| Crystal | Space group | Case | Method | Remark | Result | measured |
|---|---|---|---|---|---|---|
| InGe2SbSe5 | P3m1 | - | optPBE-vdW | - | calculated energy band gap 0.0 eV | - |
| CN | Pnnm | ε_biax = +1.6% in the (010) plane | EV93 | doubtful: the k-points may have missed a band edge, or a crossing of bands | calculated energy band gap 3.7 eV | - |
| BiScO2I2 | P4mm | - | SevenNet-l3i5+D3(BJ) (machine-learned potential) | - | G_VRH 14.70 GPa; Young's modulus (Voigt–Reuss–Hill average) 38.77 GPa; c11 110.1 GPa; c12 43.80 GPa; c13 13.79 GPa; c33 31.45 GPa | - |
| PbSnC2Si8 | P1 | - | SevenNet-l3i5 (machine-learned potential) | - | bulk modulus B 80 GPa | - |
| CdMg2O3 | P4/nmm | - | HSE06+BSE | - | refractive index at 589 nm including excitonic effects 2.062 | - |
| RbTl2NbSe4 | I-42m | at 1 GPa | MACE-MPA-0 (machine-learned potential) | - | frequency of the lowest Γ-point optical mode (negative values denote imaginary frequencies) 24.63 cm^-1 | - |
| vanadium(III) sulfide | R-3c | P = 4 GPa | r2SCAN | - | frequency of the lowest Γ-point optical mode (negative values denote imaginary frequencies) 127.0 cm^-1 | - |
| Cd3PBrI2 | Pm | -0.75% uniaxial strain along [010] | r2SCAN | - | distance from Br to its farthest first-shell neighbor 2.858 angstrom; mean strain normal to the load axis 0.263 % | - |
| La2PSb | P4/mmm | - | HSE06 | - | frequency of the lowest Γ-point optical mode (negative values denote imaginary frequencies) 62.61 cm^-1 | - |
| AuRh3 | P-6m2 | on the lattice of IrRh3 | rSCAN | - | near-Fermi-level density of states (DOS, window half-width ≈ 0.2 eV) 1.532 states/eV per atom; ⟨v_F⟩ 3.146 10⁵ m/s | - |
| Ba4PBiO | I4mm | - | r2SCAN | without LO-TO splitting | highest Γ-point phonon frequency 282 cm^-1 | - |
| Cd2CaSb2 | P-3m1 | P = 8 GPa | PET-OMAD-S (machine-learned potential) | doubtful | κ_l,avg (300 K) 1.948 W m-1 K-1; in-plane (⊥ c) lattice thermal conductivity at 300 K 2.021 W m-1 K-1; κ_L along the c axis at 300 K 1.803 W m-1 K-1; directionally averaged lattice thermal conductivity at 300 K without isotope scattering 1.957 W m-1 K-1 | Cd2CaSb2 (P-3m1) at ambient pressure: thermal conductivity 1.06 W/(m K) (295 K, less the electrons' part, measured total less a negligible Wiedemann-Franz part) |
| Cd6S3SeTe2 | P3m1 | - | M05-2X | - | calculated energy band gap 2.9 eV | - |
| Ti5Si | R32 | - | HISS | - | calculated energy band gap 0.0 eV | - |
| rhombohedral Al4C3 | R-3m | - | BLYP | - | ΔH_f -0.4 eV atom⁻¹ | formation enthalpy -51.6 kcal/mol (298 K) |
| NaS | Cmce | - | PBEsol | without LO-TO splitting | highest Γ-point phonon frequency 454 cm^-1 | NaS (P63/mmc): highest zone-centre phonon 450 cm⁻¹ (powder, Raman) |
| Mo4TaNb3 | P4/mmm | - | MACE-MPA-0 (machine-learned potential) | - | G_VRH 73.72 GPa; Young's modulus (Voigt–Reuss–Hill average) 202.0 GPa; c11 470.3 GPa; c12 152.7 GPa; c13 153.8 GPa; c33 472.7 GPa | - |
| AgLiO | Cmmm | - | HSE06 | - | elastic Debye temperature θ_D 371.4 K | - |
| MoSi2-type ZnTi2 | - | - | SCAN | - | near-Fermi-level density of states (DOS, window half-width ≈ 0.2 eV) 0.856 states/eV per atom; ⟨v_F⟩ 3.020 10⁵ m/s | - |
| Hg2LaMg2 | Fmmm | - | HSE06 | - | average volume per atom 26 Å³ per atom | - |
| TlHgAs3O6 | R3 | - | PBEsol | - | bulk modulus B 27 GPa | - |
| AgAuIn2 | Amm2 | - | PET-OMat-S (machine-learned potential) | - | bulk modulus B 60 GPa | - |
| Ta2Ge | I4/mmm | - | r2SCAN | - | average volume per atom 17 Å³ per atom | - |
| GaTi2C | R3m | - | PBEsol | - | ΔH_f -0.8 eV atom⁻¹ | - |
| Ga2Se2S | Cm | - | optB88-vdW | - | average electron effective mass 0.23 m₀ | - |
| BiCdS2I | C2/m | - | HSE06 | without LO-TO splitting | highest Γ-point phonon frequency 311 cm^-1 | - |
| Pt2Mo5Nb | P-4m2 | - | BEEF-vdW | - | near-Fermi-level density of states (DOS, window half-width ≈ 0.2 eV) 1.178 states/eV per atom | - |
| Sr3Bi2Se6 | R-3m | - | r2SCAN+D3(BJ) | - | ΔH_f -1.5 eV atom⁻¹ | - |
| lithium hafnium chloride | P-31m | cell parameters taken from Li2HfBr6 | HSE06+D3 | - | mean nearest-neighbour (NN) spacing 2.508 angstrom; ⟨d⟩ from the Cl site to its 3 NNs 2.604 angstrom | - |
| NaLi2AcP2 | P-3m1 | -4.5% biaxial strain in the (0001) plane | MACE-MPA-0 (machine-learned potential) | - | average volume per atom 20 Å³ per atom | - |
| VAu3S3Se | R3m | - | MACE-MPA-0 (machine-learned potential) | - | average volume per atom 27 Å³ per atom | - |
| monoclinic indium monoselenide | - | - | HSE06+D3(BJ) | - | calculated lowest direct bandgap 1.956 eV | InSe (hexagonal layered): smallest direct gap 1.4 eV |